DFT results

With SevenNet-0 (machine-learned potential), we obtain for cubic AgMo7 in No. 229 a formation energy from the elements of 0.19 eV per atom.
With r2SCAN meta-GGA, we obtain for tetragonal Ca2TiSnO6 in No. 123 (remark: doubtful: it includes the strain energy of another functional's geometry) a formation energy from the elements of -2.89 eV per atom.
With DFT (PBEsol), we obtain for rhombohedral Hf2Zr2C3N in No. 166 a formation energy from the elements of -1.26 eV per atom.
With r2SCAN+D3(BJ), we obtain for SnSiO4 in P-6m2 a formation energy from the elements of -2.14 eV per atom.
With RPBE, we obtain for LaTiBiO6 in P312 (remark: doubtful: it includes the strain energy of another functional's geometry) a formation energy from the elements of -2.16 eV per atom.
With DFT (PBEsol), we obtain for tetragonal Lu2ScInN4 in No. 119 a formation energy from the elements of -1.42 eV per atom.
Calculations on MnP-type PtSi with r2SCAN meta-GGA (remark: doubtful: it includes the strain energy of another functional's geometry) yield a formation energy from the elements of -0.69 eV per atom. In experiments on it, the formation enthalpy is -120 kJ/mol (298.15 K).
Calculations on orthorhombic Zn4S3Se in No. 65 with DFT (PBEsol) yield a formation energy from the elements of -0.50 eV per atom.
With MACE-MPA-0 (machine-learned potential), we obtain for trigonal InB5As2Sb4 in No. 156 a formation energy from the elements of 0.31 eV per atom.
With DFT (PBEsol), we obtain for orthorhombic Rb2LiTe3 in No. 63 a formation energy from the elements of -0.72 eV per atom.
Calculations on ZrRuB in P-62m with PET-MAD-S 1.6 (machine-learned potential) yield a formation energy from the elements of -0.77 eV per atom.
With DFT (PBEsol), we obtain for tetragonal Co2CuAl in No. 123 a formation energy from the elements of -0.13 eV per atom.
With vdW-DF-cx, we obtain for BeZn4Se5 in I-4m2 (remark: doubtful: it includes the strain energy of another functional's geometry) a formation energy from the elements of -0.67 eV per atom.
With MACE-MPA-0 (machine-learned potential), we obtain for HfNb3O8 in Pmmm a formation energy from the elements of -2.83 eV per atom.
With DFT (PBEsol), we obtain for Hf4PtZn in C2/m a formation energy from the elements of -0.47 eV per atom.
With DFT-LDA, we obtain for tetragonal ScMg2 in No. 141 (remark: doubtful: it includes the strain energy of another functional's geometry) a formation energy from the elements of 0.01 eV per atom.